Calculated properties

As measured, GaSb (F-43m) has a formation enthalpy of -41.9 kJ/mol. When zinc-blende GaSb [F-43m] is calculated with r²SCAN, the E$_f$ is -0.23 eV atom⁻¹.
We ran r²SCAN on monoclinic WSc$_4$Lu$_2$N$_8$ [Cm] and found that its E$_f$ is -1.76 eV atom⁻¹.
When hexagonal Cr$_4$C$_3$N [P$\bar{6}$m2] is calculated with r²SCAN, the E$_f$ is -0.11 eV atom⁻¹.
We ran HSE06+D3 on Cs2NaLi4SbTe2 [P4/nmm] and found that its E$_f$ is -1.05 eV atom⁻¹.
We ran HSE on tetragonal SnZr$_2$O$_6$ [P4$_2$/mnm] and found that its E$_f$ is -2.90 eV atom⁻¹.
When monoclinic SrCaO$_4$ [P2/c] is calculated with r²SCAN, the E$_f$ is -2.12 eV atom⁻¹.
We ran HSE on monoclinic SnCa$_7$Ge$_{12}$O$_{32}$ [Cm] and found that its E$_f$ is -2.11 eV atom⁻¹.
When cubic Zn$_3$Si$_5$C$_2$N$_6$ [I$\bar{4}$3m] is calculated with r²SCAN, the E$_f$ is -0.75 eV atom⁻¹.
When tetragonal Zn$_{11}$Ni$_9$ [P4/m] is calculated with r²SCAN, the E$_f$ is -0.23 eV atom⁻¹.
When rhombohedral CsMgB$_3$F$_{12}$ [R$\bar{3}$] is calculated with r²SCAN, the E$_f$ is -3.27 eV atom⁻¹.
When tetragonal Ga$_2$Fe$_3$Li$_3$Se$_8$ [P$\bar{4}$] is calculated with r²SCAN, the E$_f$ is -0.78 eV atom⁻¹.
We ran r²SCAN on CrFe2Pt4 [C2/m] and found that its E$_f$ is -0.36 eV atom⁻¹.
We ran HSE on monoclinic GaTlTe$_2$ [C2] and found that its E$_f$ is -0.45 eV atom⁻¹.
We ran r2SCANh on triclinic V$_2$AgO$_6$ [P$\bar{1}$] and found that its E$_f$ is -1.97 eV atom⁻¹.
We ran r²SCAN on orthorhombic Ni$_2$Y$_3$Lu$_3$ [Pmc2$_1$] and found that its E$_f$ is -0.22 eV atom⁻¹.
When orthorhombic V$_2$CaO$_5$ [Pmmn] is calculated with r²SCAN, the E$_f$ is -2.92 eV atom⁻¹.